Simulation summary

PBE predicts that SnGe in P6<sub>3</sub>/mmc, #194 (at 4.5 GPa) has a lattice constant a of 3.845 Å, a lattice constant c of 7.191 Å, a density of 6.901 g/cm³ and a mean distance to the nearest neighbour of 2.857 Å.

HSE06 gives RuTiPb<sub>2</sub>O<sub>6</sub> in P4/mmm, #123 (remark: doubtful: a missing or small moment may come from starting with too little spin, or none) a net magnetic moment of 0.00 μB/atom.

PBE gives zirconium titanate (ZrTiO<sub>4</sub>) in I-4m2, #119 a volume of 13.1 Å³/atom.

PET-OMAD-S (machine-learned potential) predicts that SnSi4C5 in I-4m2 has a shear modulus (Hill average) of 147.5 GPa, a Young's modulus (Hill average) of 353.7 GPa, an elastic constant C11 of 430.6 GPa, an elastic constant C12 of 34.06 GPa, an elastic constant C13 of 121.7 GPa and an elastic constant C33 of 346.1 GPa.

PBE gives ZnMgO<sub>2</sub> in R-3m, #166 (remark: without LO-TO splitting) a highest zone-center phonon frequency of 522 cm-1.

r2SCAN predicts that rutile ruthenium oxide ((001)-plane biaxial strain: +1.2%) has a volume of 10.6 Å³/atom. Measurements on unstrained RuO2 (P42/mnm) find a volume of 10.46 Å³/atom (diffraction).

PBEsol predicts that LMP (LiMnPO<sub>4</sub>) in I-4, #82 has a volume of 12.4 Å³/atom. Experiment gives LiMnPO4 (Pnma) a volume of 10.81 Å³/atom (diffraction).

PBEsol predicts that PbZr<sub>2</sub>SiO<sub>8</sub> in I-4m2, #119 (+2.4% [001] uniaxial strain) has a volume of 12.5 Å³/atom.

PBEsol gives Al<sub>2</sub>PSb in R3m, #160 ((0001)-plane biaxial strain: -1%) an energy relative to the unstrained cell of 2.169 meV/atom and a mean in-plane stress, positive in tension of -1.415 GPa.

PBEsol gives InB<sub>2</sub>AlN<sub>4</sub> in P3m1, #156 a hole mass (harmonic mean over directions) of 0.851 m_e, a shear modulus (Hill average) of 74.96 GPa, a Young's modulus (Hill average) of 201.5 GPa, an elastic constant C11 of 282.7 GPa and an elastic constant C12 of 187.6 GPa.

r2SCAN gives Al5P4As in I-4 (-1% biaxial strain in the (001) plane) a mean electron effective mass of 0.32 m_e.

PBE predicts that Mo<sub>2</sub>HfSe<sub>6</sub> in P-3m1, #164 (remark: doubtful: it includes the strain energy of another functional's geometry) has a formation energy of -0.66 eV/atom.

PET-OMat-S (machine-learned potential) gives NiCu<sub>3</sub>Sb<sub>3</sub>As<sub>5</sub> in Pm, #6 a bulk modulus of 85 GPa.

LDA gives Sn<sub>3</sub>Cu<sub>5</sub>Au<sub>4</sub> in P3m1, #156 a volume of 15.9 Å³/atom.

PBEsol predicts that SiO2 in Ima2 (+1.5% biaxial strain in the (001) plane, other dimensions held) has a mean electron effective mass of 0.60 m_e. Measurements on SiO2 (amorphous) find an electron mass of 0.5 m_e (film, tunnelling effective mass, thermally grown thin oxide, Fowler-Nordheim tunnelling).

PBEsol gives W<sub>3</sub>Nb in Pm-3m, #221 (at the lattice parameters of NbZn<sub>3</sub>) a density of states within about 0.2 eV of the Fermi level of 1.231 states/eV per atom, a mean Fermi velocity of 4.184 10⁵ m/s, an elastic constant C11 of 38.49 GPa, an elastic constant C12 of 607.2 GPa, an elastic constant C44 of -213.3 GPa and a Drude plasma energy (mean over directions) of 8.404 eV.

PBE+D3(BJ) predicts that AsSb<sub>3</sub>Se<sub>2</sub>Te<sub>4</sub> in Pm, #6 has a density of 6.459 g/cm³, a mean distance to the nearest neighbour of 2.856 Å, a lattice constant a of 7.169 Å, a lattice constant b of 4.135 Å, a lattice constant c of 9.903 Å and a β of the conventional cell of 103.9 °.

HSE06@PBE gives zirconium(IV) chloride (ZrCl<sub>4</sub>) in P2/c, #13 (-2.4% [100] uniaxial strain) a calculated smallest direct gap of 5.245 eV.

HSE06@PBE gives Zn<sub>2</sub>Na<sub>2</sub>CSe in P4mm, #99 (+2.4% [001] uniaxial strain) a calculated band gap of 1.16 eV.

HSE06@PBE gives sodium bromide (NaBr) in F-43m, #216 a calculated smallest direct gap of 5.367 eV. In the lab, NaBr (rock-salt, Fm-3m) shows a band gap of 7.5 eV (approximate).

PET-OMat-S (machine-learned potential) predicts that thallium metavanadate (TlVO<sub>3</sub>) in R3m, #160 has a volume of 14.0 Å³/atom.

r2SCAN gives Pb<sub>3</sub>Se<sub>2</sub>Te in C2/c, #15 a volume of 31.3 Å³/atom.

r2SCAN predicts that potassium hexabromoselenate (K<sub>2</sub>SeBr<sub>6</sub>) in Fm-3m, #225 (-1% [110] uniaxial strain) (remark: doubtful) has a hole mass (harmonic mean over directions) of 1.053 m_e.

r2SCAN predicts that Ga3Al5As8 in P3m1 (+2.4% biaxial strain in the (11-20) plane, other dimensions held) has a calculated band gap of 1.06 eV.

SCAN predicts that LiInO in P4/mmm, #123 has a calculated band gap of 0.00 eV.

r2SCAN gives Ni<sub>2</sub>Sb<sub>3</sub>O<sub>7</sub> in Cmc2<sub>1</sub>, #36 a largest spin moment on one atom of 1.620 μB.

PET-OMat-S+D3(BJ) (machine-learned potential) gives a two-dimensional crystal of magnesium dichloride (MgCl<sub>2</sub>) a lowest optical phonon at the zone centre (negative if imaginary) of 152.4 cm⁻¹.

PBE predicts that ZnCdMgO<sub>3</sub> in P3m1, #156 (+3% [0001] uniaxial strain) has a lowest optical phonon at the zone centre (negative if imaginary) of 62.10 cm⁻¹.

PET-OMAD-S (machine-learned potential) gives WNb2C3 in P-3m1 (+2% biaxial strain in the (0001) plane, other dimensions held) an energy relative to the unstrained cell of 16.71 meV/atom and a mean in-plane stress, positive in tension of 12.09 GPa.

LDA predicts that Sc2GeSb2Se7 in P-3m1 (-1.5% biaxial strain in the (0001) plane) (remark: doubtful) has a hole mass (harmonic mean over directions) of 0.668 m_e.

rVV10 predicts that epsilon-molybdic oxide (-0.8% [010] uniaxial strain) has a lattice constant a of 3.951 Å, a lattice constant b of 3.686 Å, a lattice constant c of 7.286 Å, a density of 4.628 g/cm³, a mean distance to the nearest neighbour of 1.775 Å and a shortest distance from Mo to its first shell of neighbours of 1.692 Å. In the lab, MoO3 (P21/m) shows a = 3.954, b = 3.687, c = 7.095 Å (on the paper's own axes). In the lab, unstrained MoO3 (Pnma) shows a density of 4.69 g/cm³ (298 K).

MACE-MPA-0 (machine-learned potential) gives LiNi2Sn in Fm-3m a shear modulus (Hill average) of 35.72 GPa, a Young's modulus (Hill average) of 96.87 GPa, an elastic constant C11 of 125.6 GPa, an elastic constant C12 of 105.2 GPa, an elastic constant C44 of 76.78 GPa and a Poisson's ratio (Hill average) of 0.356.